Ni-Pt-Sn compound Ni3Pt4Sn (space group I4/mmm); r²SCAN; volume per atom 14.2 Å^3/atom
Cm2SnI2 (space group P-3m1); r2SCAN+rVV10; volume per atom 36.9 Å^3/atom
Ti3AuO (space group Pm-3m); r²SCAN; ε″ (interband, 3 eV) 8.0; ε″ (interband, 5 eV) 9.4
Rb2Mn3Se4 (space group Ibam); r2SCAN+rVV10 shifted to the HSE06 gap; n∞ 2.18; optical dielectric constant 4.74; refractive index at 589 nm 2.29; Δn(λ → ∞) 0.063; birefringence (λ = 589 nm) 0.078; Abbe number Vd 14
francium cobalt bromide (Fr3CoBr5) (space group I4/mcm); r2SCAN+U+rVV10; magnetisation μ0M 0.098 T
iridium vanadium sulfide (IrV2S6) (space group P-1); r2SCAN+rVV10; closest V–S contact distance 2.19 Å; closest Ir–S contact distance 2.35 Å
Ag-Ga-Al compound AgGaAl4 (space group P21/m); r²SCAN; density of states at the Fermi level 0.36 per eV per atom
KSmSiSe4 (space group P21); r2SCAN+rVV10; closest Si–Se contact distance 2.24 Å; closest Sm–Se contact distance 2.95 Å; closest K–Se contact distance 3.30 Å
strontium manganese tungsten oxide (Sr2MnWO6) (space group C2/m); HSE; magnitude of the largest Mn magnetic moment within atomic spheres 4.21 μ_B; vs experiment: Sr2MnWO6 (P21/c): ordered moment 4.54 μB (for Mn, 2.4 K, neutron powder diffraction)
rubidium copper plutonium oxide (Rb2CuPu3O12) (space group P-1); r2SCAN+U; energy above hull (E_hull) 102 meV atom⁻¹; ρ 6.20 g/cm^3
strontium rhodium germanide (Sr3Rh4Ge4) (space group Immm); r²SCAN; real dielectric function ε1(633 nm) -2.5; ε″(633 nm) 15
LaNiAg (space group Cmcm); r²SCAN; average La Bader charge 1.35 e; average Ni Bader charge -0.82 e; average Ag Bader charge -0.53 e